First-principles data

Ga4P2BiSb [P-4m2] by r²SCAN (remark: without LO-TO splitting) -> highest zone-center phonon 338 cm⁻¹
Pb3SnS4 [R-3m, No. 166], (0001) plane strained biaxially by +1.2% by LDA (remark: without LO-TO splitting) -> highest zone-center phonon 233 cm⁻¹
cubic CeO2, (001) plane strained biaxially by -0.8% by GGA-PBEsol (remark: without LO-TO splitting) -> highest zone-center phonon 450 cm⁻¹; vs expt.: unstrained CeO2 (cubic fluorite, Fm-3m): highest zone-centre phonon 462 cm⁻¹ (powder, Raman spectroscopy)
brookite TiO2 [Pbca] by GFN1-xTB (tight binding) (remark: without LO-TO splitting) -> highest zone-center phonon 743 cm⁻¹; vs expt.: TiO2 (rutile, P42/mnm): highest zone-centre phonon 826 cm⁻¹ (single crystal, B2g mode)
Rb2Au6Se3S [Cm, No. 8] by GGA-PBEsol (remark: without LO-TO splitting) -> highest zone-center phonon 336 cm⁻¹
Cs3TaS4 [I-43m, No. 217] by LDA (remark: without LO-TO splitting) -> highest zone-center phonon 429 cm⁻¹
CaRuCuSi2 [I-4m2, No. 119] by HSE (remark: without LO-TO splitting) -> highest zone-center phonon 396 cm⁻¹
Zr4Nb3 [I4/mmm, No. 139] by HSE (remark: without LO-TO splitting) -> highest zone-center phonon 175 cm⁻¹
InAl2N3 [P3m1, No. 156], [0001] axis strained uniaxially by +1% by GGA-PBEsol (remark: without LO-TO splitting) -> highest zone-center phonon 768 cm⁻¹
Si3GeSn2 [I-4m2, No. 119] by PET-OMAD-S (machine-learned potential) (remark: without LO-TO splitting) -> highest zone-center phonon 360 cm⁻¹
CuAgCoBr4 [I-4, No. 82], [110] axis strained uniaxially by +3% by r²SCAN (remark: without LO-TO splitting) -> highest zone-center phonon 235 cm⁻¹
TaWSe2Te2 [P3m1] by rev-vdW-DF2 (remark: without LO-TO splitting) -> highest zone-center phonon 262 cm⁻¹